Simulation summary

CdZnC4N4S4 (I-4) by HSE06@PBE => computed band gap 4.78 eV
In2Al4Sb3As3 (Cm) by HSE06@PBE => computed band gap 0.91 eV
ordered MoS0.5Se1.5 (P3m1) by GFN1-xTB (tight binding) (remark: doubtful: it relaxed to a cell whose proportions differ from the given one's by over 8%) => computed band gap 0.45 eV
SnCdO2 (Cm), at the lattice parameters of SnZnO2 by HSE06@PBE => computed band gap 2.37 eV
TiSn3S8 (R-3m), under uniaxial strain of +2% in the [1-100] direction, other dimensions fixed by DFT-HSE06 => computed band gap 1.35 eV
Sr2BiNbO6 (Pmm2), at 12 GPa by DFT-PBEsol => computed band gap 0.00 eV
LaOCl (lanthanum oxychloride) (P4/nmm) by PBE0 => computed band gap 6.39 eV
NiPbC (F-43m) by DFT-r2SCAN => computed band gap 0.00 eV
cubic BaZrO3 (Pm-3m), +1% biaxial strain in the (111) plane by DFT-PBE => computed band gap 3.03 eV; vs measured: unstrained BaZrO3 (perovskite, Pm-3m): band gap 5.0 eV (powder, optical spectroscopy)
KBiZr2O6 (Pmm2), ε_[010] = +3.6%, uniaxial by PBE0@PBE => computed band gap 5.34 eV
CoFe (Cmmm) by AM05 => computed band gap 0.00 eV; vs measured: CoFe (phase not stated): band gap 0 eV (metallic, no gap)
InGa2B2P5 (I-4m2) by LAK => computed band gap 1.11 eV
NaNbO3 (sodium niobate) (Amm2) by DFT-PBE => computed band gap 2.20 eV; vs measured: NaNbO3 (Pbcm): band gap 3.28 eV (approximate)
Fe2CoNi (P2/m) by DFT-PBEsol => computed band gap 0.00 eV
BaSrTiSnO6 (I-4) by DFT-PBE => computed band gap 3.04 eV
Cu4ScGa3O8 (P-3m1) by DFT-PBEsol => computed band gap 0.96 eV
La4MgOS6 (P63mc) by PBE0 => computed band gap 4.58 eV
beta-germanium telluride by PBE0 (remark: doubtful: the step to a band edge, which was taken from another method's bands, may not hold here) => computed band gap 0.85 eV; vs measured: GeTe (R3m): optical gap 0.5 eV
Al6N5P (Cm), -1% (001) biaxial strain by HSE06@PBE => computed band gap 1.40 eV
WZn3 (Pm-3m) by DFT-PBE => computed band gap 0.00 eV
BaPt2Te3 (P4_12_12) by HSE06@PBE => computed band gap 1.39 eV
In2GaN2As (P3m1), ε_[0001] = -2%, uniaxial by DFT-PBEsol => computed band gap 0.00 eV
WSSe, atomically thin sheet, under an in-plane biaxial strain of +1% by HSE06@PBE => computed band gap 2.18 eV
Sr2AlNbO6 (strontium aluminum niobate) (P4/mmm), at the lattice parameters of Sr2ScNbO6 by HSE03 => computed band gap 1.73 eV
Pb2SSe (P4/mmm), at 4 GPa by HSEsol => computed band gap 0.41 eV; vs measured: PbS0.5Se0.5 (alloy, Fm-3m) at ambient pressure: band gap 0.33 eV (300 K)
Sc2InB3N6 (Amm2) by DFT-PBE => computed band gap 0.00 eV
ordered W0.5Mo0.5Si2 (C2/m) by SCAN => computed band gap 0.00 eV
Sr2Cd4TlIn (R-3m) by WC => computed band gap 0.00 eV
YScGaN3 (P3m1) by DFT-HSE06 => computed band gap 1.80 eV
Ag3Sb (Pmm2), -2% (100) biaxial strain by DFT-PBE => computed band gap 0.00 eV; vs measured: unstrained Ag3Sb (phase not stated): band gap 0 eV (metallic, no gap)
YSc2Al3N6 (C2/m), +2% (001) biaxial strain by DFT-r2SCAN => computed band gap 1.40 eV
Ge2CO2, atomically thin sheet by PBE0@PBE => computed band gap 3.88 eV